{"compound": "tetragonal ordered HgS0.5Te0.5", "space_group": "P-4m2, tetragonal", "method": "Stillinger-Weber (force field)", "volume per atom [Å3/atom]": 29}
{"compound": "Ta2Nb4AsP5", "space_group": "Imm2", "system": "+1% uniaxial strain along [001]", "method": "PBEsol", "energy relative to the unstrained structure [meV per atom]": 0.903, "stress along the uniaxial loading direction (positive for tension) [GPa]": 1.944}
{"compound": "TaMo3S8", "space_group": "Imm2", "system": "+1% uniaxial strain along [001]", "method": "PBE+D3(BJ)", "energy relative to the unstrained structure [meV per atom]": 1.007, "stress along the uniaxial loading direction (positive for tension) [GPa]": 2.014}
{"compound": "tetragonal Mn2CaBaO6", "space_group": "P4/mmm, tetragonal", "system": "(001)-plane biaxial strain: +1.5%, cell clamped out of plane", "method": "PBE", "remark": "not the ground state", "mean nearest-neighbour (NN) spacing [Å]": 2.101, "shortest Ba nearest-neighbour distance [Å]": 2.781, "distance from barium to the furthest atom in its first coordination sphere [Å]": 2.811}
{"compound": "orthorhombic VNbO4", "space_group": "Cmmm, orthorhombic", "method": "BLYP", "DOS within ~0.2 eV of EF [states/eV per atom]": 0.609, "spin polarisation in the vicinity of the Fermi level [%]": 85.43, "highest spin moment of any atom [μ_B]": 1.629}
{"compound": "tetragonal Pd2SrAs2", "space_group": "P4/nmm, tetragonal", "method": "PBEsol", "formation energy per atom [eV/atom]": -0.8}
{"compound": "tetragonal ordered Si0.75Sn0.25", "space_group": "P-4m2, tetragonal", "method": "GFN1-xTB (tight binding)", "elastic stiffness constant C44 [GPa]": 38.37, "ν (Hill average)": 0.323, "empirically predicted hardness HV [GPa]": 4.869, "longitudinal sound speed in the polycrystalline material [km/s]": 5.939, "polycrystalline shear wave velocity [km/s]": 3.037, "θD^el [K]": 350.7}
{"compound": "monoclinic PdRuSi2", "space_group": "P21, monoclinic", "method": "HSEsol", "theoretical electronic band gap [eV]": 0.0}
{"compound": "orthorhombic Al8As7Bi", "space_group": "Pmm2, orthorhombic", "method": "PBEsol", "remark": "without LO-TO splitting", "highest-frequency Γ mode without LO–TO splitting [cm-1]": 375}
{"compound": "monoclinic SiO2", "space_group": "C2/c, monoclinic", "method": "GW (G0W0@PBE)", "theoretical electronic band gap [eV]": 8.9, "lab value": "SiO2 (P3221): optical gap = 9.65 eV (low-loss EELS onset)"}
{"compound": "MnO", "space_group": "R-3m", "system": "-2% uniaxial strain along [11-20]", "method": "PET-OMat-S (machine-learned potential)", "volume per atom [Å3/atom]": 11, "lab value": "unstrained MnO (Fm-3m): volume = 10.97 Å³/atom (diffraction)"}
{"compound": "hexagonal Ga2Al2Ni7", "space_group": "P-6m2, hexagonal", "method": "PET-OMat-S (machine-learned potential)", "formation energy per atom [eV/atom]": -0.4}
{"compound": "orthorhombic CdPbSSe", "space_group": "Pmm2, orthorhombic", "method": "PBE", "remark": "doubtful", "hole effective mass (harmonic mean over directions) [m0]": 0.735}
{"compound": "SnHf2S5Se", "system": "sheet", "method": "HSE06", "CBM depth below vacuum [eV]": 5.3}
{"compound": "orthorhombic Sn2Cu2AuAg3", "space_group": "Amm2, orthorhombic", "method": "PBEsol", "distance from copper to the furthest atom in its first coordination sphere [Å]": 3.281}
{"compound": "NiFe2", "space_group": "C2/m", "method": "PBEsol", "theoretical electronic band gap [eV]": 0.0}
{"compound": "Sc2Ge2Te5", "space_group": "P-3m1", "method": "LDA", "formation energy per atom [eV/atom]": -0.7}
{"compound": "rhombohedral Al2AuPd4Li", "space_group": "R-3m, rhombohedral", "method": "PBEsol", "volume per atom [Å3/atom]": 14}
{"compound": "tetragonal LaCeSb2Te2", "space_group": "P4mm, tetragonal", "system": "-1% uniaxial deformation along [100]", "method": "PBEsol", "highest spin moment of any atom [μ_B]": 0.581, "energy relative to the unstrained structure [meV per atom]": 0.697, "stress along the uniaxial loading direction (positive for tension) [GPa]": -0.752}
{"compound": "monoclinic AlCo", "space_group": "C2/m, monoclinic", "system": "biaxially strained by -1% in the (010) plane", "method": "PBE", "magnetization M [Bohr magnetons per atom]": 0.2}
{"compound": "monoclinic MoFe2Sr3O9", "space_group": "C2/m, monoclinic", "method": "PBE+U", "magnetization M [Bohr magnetons per atom]": 0.3}
{"compound": "trigonal ordered WS0.5Se1.5", "space_group": "P3m1, trigonal", "system": "(0001)-plane biaxial strain: -3.6%, cell clamped out of plane", "method": "HSE06@PBE", "remark": "doubtful: the step to a band edge, which was taken from another method's bands, may not hold here", "theoretical electronic band gap [eV]": 1.4}
{"compound": "orthorhombic Al2In2AsPSb2", "space_group": "Pmm2, orthorhombic", "system": "uniaxial [100] strain of -4.5%, laterally clamped", "method": "PBE", "mean nearest-neighbour (NN) spacing [Å]": 2.539, "shortest In nearest-neighbour distance [Å]": 2.595, "distance from indium to the furthest atom in its first coordination sphere [Å]": 2.772}
{"compound": "ReWO6", "system": "sheet, +2.4% in-plane biaxial strain", "method": "PBE", "mean nearest-neighbour (NN) spacing [Å]": 1.826, "thickness between the outermost atoms [Å]": 6.238, "shortest W nearest-neighbour distance [Å]": 1.691, "distance from tungsten to the furthest atom in its first coordination sphere [Å]": 2.002}
{"compound": "NaCl-type ScSe", "system": "+0.8% uniaxial deformation along [111]", "method": "PBE", "lattice parameter a [Å]": 5.484, "density ρ [g/cm³]": 4.990, "mean nearest-neighbour (NN) spacing [Å]": 2.742, "shortest Se nearest-neighbour distance [Å]": 2.742, "distance from selenium to the furthest atom in its first coordination sphere [Å]": 2.742, "mean strain normal to the load axis [%]": -0.296, "lab value": "unstrained ScSe (NaCl type, Fm-3m): a = 5.398 Å (298 K)"}
{"compound": "1T-TiS2", "space_group": "P-3m1, trigonal", "system": "biaxially strained by -1% in the (0001) plane", "method": "rev-vdW-DF2", "wavenumber of the lowest-lying optical phonon at the Brillouin zone centre (negative if imaginary) [cm-1]": 181.9}
{"compound": "monoclinic Zn4SSe2Te", "space_group": "Cm, monoclinic", "method": "BLYP", "formation energy per atom [eV/atom]": -0.7}
{"compound": "trigonal Pb2Ag5O6", "space_group": "P-31m, trigonal", "system": "sheared by +2.25% between the [0001] and [11-20] axes", "method": "PET-OMat-S (machine-learned potential)", "energy relative to the unstrained structure [meV per atom]": 0.256, "stress in shear [GPa]": 0.221}
{"compound": "monoclinic Al3BiO6", "space_group": "Cm, monoclinic", "method": "LDA", "remark": "doubtful: it includes the strain energy of another functional's geometry", "formation energy per atom [eV/atom]": -2.7}
{"compound": "orthorhombic B3Sb2As", "space_group": "Imm2, orthorhombic", "method": "r2SCAN", "density ρ [g/cm³]": 5.849, "mean nearest-neighbour (NN) spacing [Å]": 2.143, "lattice parameter a [Å]": 3.606, "unit-cell edge length b [Å]": 10.82, "lattice constant c [Å]": 5.107, "average nearest-neighbor distance at the 4-coordinate Sb site [Å]": 2.264}
{"compound": "trigonal LuF3", "space_group": "P-3c1, trigonal", "system": "uniaxial [0001] strain of +3.6%, laterally clamped", "method": "MACE-MPA-0 (machine-learned potential)", "energy relative to the unstrained structure [meV per atom]": 9.437, "stress along the uniaxial loading direction (positive for tension) [GPa]": 6.953}
{"compound": "cubic NbHfCaNaO6", "space_group": "F-43m, cubic", "method": "LDA", "volume per atom [Å3/atom]": 13}